DFT results

Q: What does GAM give for Ba2YZrO6 (space group C2/m)?
A: The enthalpy of formation is -2.66 eV per atom.

Experiment gives LaGaO3 (Pnma) a band gap of 4.4 eV.
Task: estimate the MS-PBEl result for orthorhombic LaGaO3 (space group Pnma).
Answer: calculated smallest direct gap 4.073 eV

Q: What does DFT-HSE06 give for Cd₂STe (space group R3m)?
A: The calculated E_gap is 0.82 eV.

Task: estimate the DFT-r2SCAN result for YHOSe (space group P2₁/m) (-4.5% biaxial strain parallel to (001)) (remark: without LO-TO splitting).
Answer: ω_max(Γ) 3656 1/cm

Q: What does DFT (LDA) give for Sc₃GeO (space group Pm3̄m)?
A: The K_0 is 125 GPa.

Task: estimate the DFT-PBEsol result for LaTiAs₂ (space group R3̄m) (remark: without LO-TO splitting).
Answer: ω_max(Γ) 256 1/cm

Q: What does mBEEF give for Cd4Se2STe (space group Pm)?
A: The mean atomic volume is 29.9 Å3/atom.

Q: What does DFT-HSE06 give for BaPd2As2 (space group P4/mmm) (remark: without LO-TO splitting)?
A: The ω_max(Γ) is 230 1/cm.

Task: estimate the DFT-r2SCAN result for ReNi2 (space group Cmcm).
Answer: lowest ω_opt(Γ) (< 0 if imaginary) 130.9 1/cm

Task: estimate the DFT-PBEsol result for Al₄Se₃S₃ (space group P1).
Answer: static ε_r 9.6

Task: estimate the DFT-r2SCAN result for AlB2N3 (space group P3m1) (at 2.5 GPa).
Answer: length of lattice vector a 2.744 Å, c lattice constant 6.747 Å, ρ 3.421 g/cm3, mean nearest-neighbor separation 1.589 Å, shortest B–neighbor distance in the first coordination shell 1.519 Å and longest B–neighbour distance in the first coordination sphere 1.671 Å

Task: estimate the DFT-PBEsol result for Mg₅Sn₃Se₈ (space group R3̄m).
Answer: enthalpy of formation -0.90 eV per atom

Task: estimate the MACE-MPA-0+D3(BJ) (machine-learned potential) result for boron monoselenide (BSe) (space group R3̄m) (-1% biaxial strain parallel to (0001)) (remark: doubtful: it relaxed to a cell whose proportions differ from the given one's by over 8%).
Answer: mean atomic volume 17.9 Å3/atom

Task: estimate the DFT-r2SCAN result for Ag₂Te₂Se (space group C2/m) (under +3.6% shear between [100] and [010]).
Answer: lowest ω_opt(Γ) (< 0 if imaginary) 41.29 1/cm

Q: What does PBEsol+DMFT give for CrAu5 (space group Cmmm) (-2.25% biaxial strain in the (001) plane, other dimensions held)?
A: The largest screened d-shell local moment in the paramagnetic phase is 4.405 μB and the max. d-shell μ_inst is 4.478 μB.

Task: estimate the DFT-r2SCAN result for Cs₂CdCl₂Br₂ (space group I4/mmm).
Answer: enthalpy of formation -1.87 eV per atom